Calculated properties

crystal, space group, system, method, remark, average volume per atom [Å³ per atom], measured
NiNbSi, Imm2, -, GGA-PBEsol, -, 13.3, -
stannite-type SnCdCu₂Te₄, -, -, GGA-PBEsol, -, 29.3, -
GaRbP, C2/m, -, WC, -, 25.1, -
HgCd3STe3, R3m, -, MACE-MPA-0 (machine-learned potential), -, 34.2, -
barium tetragermanate (BaGe₄O₉), P321, "biaxial ε∥ = -0.8%, (112̄0) plane", MACE-MPA-0 (machine-learned potential), -, 13.7, unstrained BaGe4O9 (P3): volume 13.17 Å³/atom (diffraction)
IrNb₄Ti₅, P4/mmm, -, HSE, doubtful: it relaxed to a cell whose proportions differ from the given one's by over 8%, 16.9, -
NiPdFe₃Mn₃, Cmcm, P = 3 GPa, GGA-PBEsol, -, 11.7, -
Al₃CoTa₂, P6₃/mmc, -, MACE-MPA-0 (machine-learned potential), -, 14.7, -
YbNaCs₂Cl₆, Fm3̄m, -, GGA-PBEsol, -, 29.5, -
Cu₃Sr₂O₅, Cmmm, "biaxial ε∥ = -2%, (010) plane", MACE-MPA-0 (machine-learned potential), -, 13.2, -
AgScSrTe₃, Cmcm, -, r²SCAN, -, 29.5, -
Pd₂LaSbAs, P4/nmm, -, PET-OMat-S (machine-learned potential), -, 21.6, -
Sn₂Fe₅Si, Cmmm, -, GGA-PBEsol, not the ground state, 12.5, -
C₇H₆FN₃O₄S₂, P1, -, SevenNet-l3i5+D3(BJ) (machine-learned potential), -, 10.7, -
Al₉Cu₄Ni₂, P3̄m1, P = 20 GPa, EAM (force field), -, 13.3, -
NbW, Cmmm, -, vdW-DF3-opt2, -, 16.7, -